Compound	Space group	Case	experiment	Functional	Result
delta-Ni2Al3	-	uniaxially strained by +1% along [0001]	-	PBEsol	phonon-limited resistivity at 300 K 5 μΩ cm
FeSi-type ruthenium monosilicide	-	-	band gap = 0.26 eV (electrical transport)	SCAN	calculated smallest direct gap 0.422 eV
Zn2SrSb2	P-3m1, #164	-	-	PBE	formation energy -0.5 eV per atom
antifluorite Li2Te	Fm-3m	-	-	r²SCAN+D3(BJ)	hole mass (harmonic mean over directions) 0.485 m_e